Calculated properties

Formula & Symmetry & System & Method & Volume [Å^3/atom] & measured \\
\hline
rhombohedral CdNi$_{2}$Ba & R$\bar{3}$m, no. 166 & - & HSE06 & 23 & - \\
cubic In$_{2}$MgBa & Fm$\bar{3}$m, no. 225 & - & TPSS & 29 & - \\
orthorhombic HgAg$_{2}$GeS$_{2}$Se$_{2}$ & Fmm2, no. 42 & - & r2SCAN & 25 & - \\
TaMo & Fd-3m & - & PET-OMAD-S (machine-learned potential) & 16 & - \\
tetragonal CdAgNaGeSe$_{4}$ & I$\bar{4}$, no. 82 & -0.5% axial strain in the [100] direction & HSE06 & 28 & - \\
hexagonal PtRu & P$\bar{6}$m2, no. 187 & - & LDA+SOC & 14 & - \\
rhombohedral GaIn$_{6}$Sb$_{2}$As$_{5}$ & R3m, no. 160 & - & r2SCAN & 29 & - \\
trigonal Hg$_{2}$Mg$_{2}$SSe$_{3}$ & P3m1, no. 156 & - & HISS+SOC & 26 & - \\
tetragonal TaSc$_{4}$Mg$_{3}$ & P4/mmm, no. 123 & - & MS-B86bl & 23 & - \\
monoclinic Sr$_{4}$S$_{2}$BrCl$_{3}$ & Cm, no. 8 & - & optB88-vdW & 30 & - \\
orthorhombic GaMg$_{2}$Si & Amm2, no. 38 & -2.25% axial strain in the [100] direction & r2SCAN & 19 & - \\
MgAgAs-type SnAuSc & - & under an applied pressure of 1.5 GPa & PBEsol & 22 & SnAuSc (F-43m) at ambient pressure: volume = 22.04 Å³/atom (diffraction) \\